Calculated properties

When substitutional Mn on the Hf site (MnHf) in HfMoC (P3m1) (1 out of 9) is calculated with RPBE (remark: doubtful: it includes the strain energy of another functional's geometry), the substitution energy is 1.46 eV. We ran GGA-PBE on a GaAlNAs(11-20) slab (P3m1) (3.6 Å thin film) and found that its electron affinity is 3.05 eV. We ran GGA-PBE on a Ni2Ge3(10-10) slab (P-3m1) (3.5 Å thin film) and found that its work function is 4.64 eV. We ran GGA-PBE on rutile VO2 (P42/mnm) and found that its density of states within about 0.4 eV of the Fermi energy is 0.545 states/eV per atom, its spin polarisation near the Fermi level is 85.40 % and its maximum spin magnetic moment on a single atom is 1.051 Bohr magnetons. When Ge substituting for Si in Cs2SiF6 (Fm-3m) (1 in 4) is calculated with HSE06@PBE, the computed widest gap in the density of states around E_F is 8.965 eV and the computed energy gap between occupied and unoccupied states is 8.965 eV. We ran DFT-LDA on the (11-20) surface of ZrTiN2 (P-6m2) (7.7 Å film) and found that its density of states within about 0.2 eV of the Fermi energy is 0.554 states/eV per atom. Measurements on TaC (cubic, Fm-3m) find a formation enthalpy of -143.1 kJ/mol, or -0.7416 eV/atom (298 K). We ran r2SCAN meta-GGA on TaC (F-43m) and found that its ΔE_f is -0.25 eV atom⁻¹. When a B3As2Sb(11-20) slab (P3m1) (7.0 Å thin film) is calculated with GGA-PBEsol, the ionization energy is 5.04 eV. In the lab, Nb2O5 (phase not stated) shows an ionisation energy of 7.79 eV. We ran HSE06@PBE on a 2D slab of Nb2O5 (P21/m) (2 monolayers) and found that its ionization energy is 10.39 eV. When HfSn2GeO8 (P-1) is calculated with HSE06@PBE, the computed bandgap energy is 3.89 eV. When a neutral Si vacancy (VSi) (site 1 of 2) in GeSi5N8 (I-4) (28-site supercell, all Δμ = 0 relative to the elemental phases) is calculated with r2SCAN meta-GGA (remark: doubtful: it includes the strain energy of another functional's geometry), the defect formation enthalpy ΔH_f is 10.41 eV. In experiments on AgSbTe2 (alloy, Fm-3m), the band gap is 0.3 eV (optical reflectance). We ran GGA-PBE on rhombohedral AgSbTe2 and found that its computed bandgap energy is 0.00 eV. When a LiBiO3(11-20) slab (R-3c) (10.9 Å thin film) is calculated with DFT-LDA (remark: doubtful: it includes the strain energy of another functional's geometry), the γ_surf is 1.33 J m-2. We ran GGA-PBE on Hf2RuNi (Fm-3m) and found that its C33 is 217.1 GPa. We ran r2SCAN+D3(BJ) on HfSn3S8 (Cm) and found that its a-axis length is 24.61 Å, its lattice parameter b is 3.649 Å and its c-axis length is 6.355 Å. We ran r2SCAN+rVV10 on Ir4Al3Ga (Im-3m) and found that its ΔE_f is -0.90 eV atom⁻¹.